When TlBiS2 (R-3m) is measured, the volume is 26.59 Å³/atom (295 K, diffraction). At the SevenNet-l3i5 (machine-learned potential) level, TlBiS2 (R-3m) shows an average volume per atom of 28 Å³ per atom. At the HSE06 level, Sr₃BPO₃ (P6₃/mmc) (on the lattice of Ba3BPO3) shows a theoretical minimum direct band gap of 2.478 eV. At the PBE+D3 level, cubic perovskite CsCdF₃ (Pm-3m) (+3.6% uniaxial strain along [001], other dimensions held) shows a conduction-band effective mass of 0.39 m0. According to rigid-ion Morse (force field), ordered Ba₀.₅Sr₀.₅TiO₃ (Fm-3m) (-1.2% biaxial strain in the (110) plane) has a ΔE vs. the undeformed cell of 4.026 meV per atom and an average in-plane normal stress (+ tensile, − compressive) of -4.392 GPa. According to LDA, Ta4WTiC6 (C2/m) (-1.2% biaxial strain in the (100) plane) has a mean density of states in a window of roughly ±0.4 eV centred on E_F of 0.329 states/eV per atom. At the CHGNet 0.3.0 (machine-learned potential) level, Nb₃CrN₄ (Imm2) (-1.5% biaxial strain in the (010) plane, other dimensions held) shows a ΔE vs. the undeformed cell of 9.533 meV per atom and an average in-plane normal stress (+ tensile, − compressive) of -9.541 GPa. At the PBEsol level, an atomically thin sheet of ordered In₀.₅Ga₀.₅S (-1% biaxial strain in its plane) (remark: doubtful) shows an E_vac − E_VBM of 6.2 eV. Experimentally, Y (P63/mmc) has a = 3.64, c = 5.76 Å (A3) and a density of 4.478 g/cm³ (α, hcp). At the PBEsol level, hexagonal close-packed Y shows an a-axis length of 3.597 Å, a unit cell dimension c of 5.561 Å, a ρ of 4.739 g/cm³ and an average nearest-neighbour interatomic distance of 3.470 Å. According to r2SCAN, ordered Sn₀.₈Ge₀.₂S₀.₆Te₀.₄ (R3m) (+1% biaxial strain in the (0001) plane) has an average volume per atom of 27 Å³ per atom. At the optB86b-vdW level, TaVO₅ (P2₁/m) shows a ΔE_f of -2.7 eV per atom. According to PBEsol, ordered CdSe₀.₂Te₀.₈ (Imm2) has an average volume per atom of 33 Å³ per atom. According to rev-vdW-DF2, ZnGe₂HfO₅ (P3m1) has a ΔE_f of -1.9 eV per atom. At the PBEsol level, HfSiC₂ (P6₃mc) (+0.8% biaxial strain in the (0001) plane) shows a lowest q = 0 optical phonon frequency ν_opt (minus sign if imaginary) of 50.01 cm-1. According to PET-OMat-S (machine-learned potential), MgCu3O4 (P3m1) has a lowest q = 0 optical phonon frequency ν_opt (minus sign if imaginary) of 54.40 cm-1. According to r2SCAN, cubic perovskite CsMgF₃ (-1.5% uniaxial strain along [111]) has a theoretical minimum direct band gap of 8.024 eV. Experiment gives unstrained SnS1.25Se0.75 (alloy, P-3m1) an optical gap of 1.71 eV (300 K, piezoreflectance). At the HSE06@PBE level, ordered SnS₁.₂₅Se₀.₇₅ (Cm) (-2.4% biaxial strain in the (001) plane) shows a theoretical band gap E_g of 1.0 eV.